r²SCAN run on KSrNbVO6 (space group Fddd) finished: volume = 12.1 Å³/atom
r²SCAN+U run on Ag2VO(P2O7) (space group P21/c, monoclinic) finished: volume = 12.6 Å³/atom [experiment: volume 12.59 Å³/atom (25 K, diffraction)]
r²SCAN run on Pd7RhSe4S4 (space group P-4) finished: volume = 18.6 Å³/atom
r²SCAN+rVV10 run on Nb3S4 (space group C2/m, monoclinic) finished: volume = 17.8 Å³/atom
r²SCAN+rVV10 run on Bi2IrO5 (space group Immm, orthorhombic) finished: volume = 13.0 Å³/atom
r²SCAN+rVV10 run on CsRb3MgCr3Cl12 (space group R-3, rhombohedral) finished: volume = 24.7 Å³/atom
r²SCAN+rVV10 run on In2GeS (space group I-42d, tetragonal) finished: volume = 27.4 Å³/atom
r²SCAN+rVV10 run on AcAgCdSb2 (space group P3m1, trigonal) finished: volume = 29.8 Å³/atom
r²SCAN+U run on Co2MnSiO6 (space group P2/c) finished: volume = 11.9 Å³/atom
r²SCAN run on TiNi2Si2Bi (space group Pmn21) finished: volume = 16.4 Å³/atom
r²SCAN run on Zn2WO5 (space group P21/c, monoclinic) finished: volume = 11.9 Å³/atom
r²SCAN run on anatase-type zirconia (space group I41/amd, tetragonal) finished: volume = 14.4 Å³/atom [experiment: ZrO2 (P21/c): volume 11.70 Å³/atom (diffraction)]
r²SCAN+U run on Bi2FeO5 (space group P4212, tetragonal) finished: volume = 13.0 Å³/atom
r²SCAN+rVV10 run on Cu2Sn3SiN4 (space group P3, trigonal) finished: volume = 13.9 Å³/atom
r²SCAN+rVV10 run on HfWO5 (space group P-1, triclinic) finished: volume = 12.0 Å³/atom
r²SCAN run on CsTlO2 (space group I-42d, tetragonal) finished: volume = 21.9 Å³/atom